Calculated properties

We ran r2SCAN0 on HgGdCsSe3 in Cmcm and found that its spin moment of Gd is 7.03 μB.
When CdGdCsSe3 in Cmcm is calculated with r²SCAN, the spin moment of Gd is 6.99 μB.
When gadolinium orthoferrite (GdFeO3) is calculated with BLYP, the spin moment of Gd is 6.79 μB and the spin moment of Fe is 3.54 μB.
We ran HSEsol on Al2Gd in Fd-3m and found that its spin moment of Gd is 7.25 μB.
When B1 gadolinium nitride is calculated with optB86b-vdW, the spin moment of Gd is 6.86 μB. As measured, GdN (Fm-3m) has an ordered moment of 7 μB (film, 79.4 nm, for Gd, SQUID saturation magnetisation).
When NiGd in Cmcm is calculated with HSE06+D3, the spin moment of Gd is 7.12 μB and the spin moment of Ni is 0.13 μB. Measurements on it find an ordered moment of 0.12 μB (for Ni, roughly, spin and orbital parts together, opposite to the Gd moments, at 25 K, by x-ray magnetic circular dichroism, on a polycrystal).
When alpha-gadolinium is calculated with PBE0, the spin moment of Gd is 7.56 μB. Experimentally, Gd (P63/mmc) has an ordered moment of 6.44 μB (single crystal, for Gd, local 4f moment by spin density integration, below saturation at unstated measurement temperature, excludes conduction electron polarization, polarized neutron diffraction).
We ran r2SCANh on Ba3Gd2P4S16 in Pbcn and found that its spin moment of Gd is 7.00 μB.
When zircon-type gadolinium vanadate is calculated with HSE06+D3, the spin moment of Gd is 6.88 μB.
We ran r²SCAN on GdNO5H2 in P2_1 and found that its spin moment of Gd is 6.89 μB.
When ZnGd2BaO5 in Pnma is calculated with r2SCANh, the spin moment of Gd is 6.89 μB.
When In3Gd in Pm-3m is calculated with GGA-PBE, the spin moment of Gd is 7.01 μB.
When GdScO3 (gadolinium scandate) in Pnma is calculated with vdW-DF-cx, the spin moment of Gd is 6.79 μB.
When Gd2CuO4 (gadolinium cuprate) in I4/mmm is calculated with revPBE, the spin moment of Gd is 6.79 μB and the spin moment of Cu is 0.00 μB.
When GdPt2 in Fd-3m is calculated with r2SCAN+D4, the spin moment of Gd is 7.10 μB.
We ran HSE on CsCl-type RhGd and found that its spin moment of Gd is 7.12 μB and its spin moment of Rh is 0.50 μB.
We ran LAK on ZnGdCsTe3 in Cmcm and found that its spin moment of Gd is 7.04 μB.
We ran B3LYP on Gd-211 (Gd211) and found that its spin moment of Gd is 6.88 μB and its spin moment of Cu is 0.67 μB.
We ran HSE on Pd3Gd in Pm-3m and found that its spin moment of Gd is 7.03 μB.
We ran revPBE+D3 on GdCd4O10B3 in Cm and found that its spin moment of Gd is 6.78 μB.
We ran revPBE+D3 on GdC2 in I4/mmm and found that its spin moment of Gd is 6.81 μB.
When Gd2O3 (gadolinium oxide) in Ia-3 is calculated with r2SCAN+rVV10, the spin moment of Gd is 6.86 μB.
We ran vdW-DF2 on Ru2Gd in P6_3/mmc and found that its spin moment of Gd is 6.99 μB and its spin moment of Ru is 0.18 μB.
When GdIr2 in Fd-3m is calculated with r2SCANh, the spin moment of Gd is 7.16 μB.